DFT results

CaInF₅ in #15 was studied in r2SCAN meta-GGA, where its ε_s equals 7.0.
Within r²SCAN and r²SCAN+rVV10, ZnIn₂Te₃S in #1 is found to have an ε_s of 11.3.
BaMn2Bi2 in I4/mmm was studied in r²SCAN+rVV10 and HSE06, where its ε_s equals 22.7.
double perovskite Ba₂YSbO₆ was studied in r2SCAN meta-GGA, where its ε_s equals 21.7. Experiment gives Ba2YSbO6 (Fm-3m) a static permittivity of 25 (cubic).
wurtzite-derived Zn₃MoN₄ was studied in r2SCAN meta-GGA, where its ε_s equals 14.0.
LaMo₂O₇F in #13 was studied in r2SCAN meta-GGA, where its ε_s equals 14.5.
Na₃NpO₄(OH)₂ in #43 was studied in r2SCAN meta-GGA, where its ε_s equals 9.4.
Be3Mn4Ge3O12Se in P-43n was studied in r²SCAN+U and HSE06, where its ε_s equals 7.0.
LaOBr in #129 was studied in r2SCAN meta-GGA, where its ε_s equals 14.6. Experimentally, LaOBr (tetragonal layered, P4/nmm) has a static permittivity of 9 (nanostructure, along c, 300 K, Dirac point shift in dual-gated graphene field-effect devices).
Within r²SCAN+U and HSE06, Pb₃FeF₉·H₂O in #2 is found to have an ε_s of 27.3.
LaTiTaO₆ in #5 was studied in r2SCAN meta-GGA, where its ε_s equals 25.6. In experiments on LaTiTaO6 (aeschynite, Pnma), the static permittivity is 24.4 (ceramic, at microwave frequency).
GeO₂ in #119 was studied in r2SCAN meta-GGA, where its ε_s equals 4.7. As measured, GeO2 (P42/mnm) has a static permittivity of 14.5 (single crystal, in the basal plane, infrared reflectance).
Within r²SCAN and r²SCAN+rVV10, Sn₂P₂Se₆ in #7 is found to have an ε_s of 28.6.
triclinic CuWO₄ was studied in PBEsol+U, where its ε_s equals 17.2.
Within r²SCAN and HSE06, KCu₂(SO₄)₂(OH)₂ in #12 is found to have an ε_s of 6.4.
Within r²SCAN and HSE06, CaPtF₅ in #15 is found to have an ε_s of 5.9.